{"compound": "SrPbTi₂O₆", "space_group": "Imm2, No. 44", "method": "DFT (PBE)", "remark": "doubtful: it includes the strain energy of another functional's geometry", "enthalpy of formation [eV atom⁻¹]": -2.68}
{"compound": "InMnO3", "space_group": "P63/mmc", "system": "spins alternating (0001) planes", "method": "HSE03", "maximum atom-resolved spin moment [μ_B]": 3.308, "measured": "InMnO3 (P63cm): ordered moment = 3.25 μB (for Mn, at 1.5 K, by neutron diffraction, on a powder)"}